DFT results

Within hybrid DFT (HSE06), trigonal Cd2MgTe3 (P3m1) is found to have an atomic volume of 34.8 A^3/atom.
rhombohedral N4Zr3 (R-3m) (biaxially strained by -1.6% in the (0001) plane) was studied in DFT-LDA, where its atomic volume equals 11.7 A^3/atom. In experiments on unstrained N4Zr3 (I-43d), the volume is 10.94 Å³/atom (diffraction).
rhombohedral AsCTi2 (R3m) was studied in mBEEF, where its atomic volume equals 13.0 A^3/atom.
NiAuIn4 (P4/mmm) was studied in WC, where its atomic volume equals 21.5 A^3/atom.
Within r2SCAN+D3(BJ), orthorhombic AlAs4Ga2In (Pmm2) (biaxially strained by -1.6% in the (001) plane) is found to have an atomic volume of 23.4 A^3/atom.
tetragonal AgPdSr2 (P4/mmm) was studied in DFT (r2SCAN), where its atomic volume equals 27.6 A^3/atom.
cubic Se3W (Im-3) was studied in MACE-MPA-0 (machine-learned potential), where its atomic volume equals 23.0 A^3/atom.
Within PET-OMat-S (machine-learned potential), orthorhombic AlMn3V2 (Cmmm) (uniaxially strained by -0.8% along [100]) is found to have an atomic volume of 12.2 A^3/atom.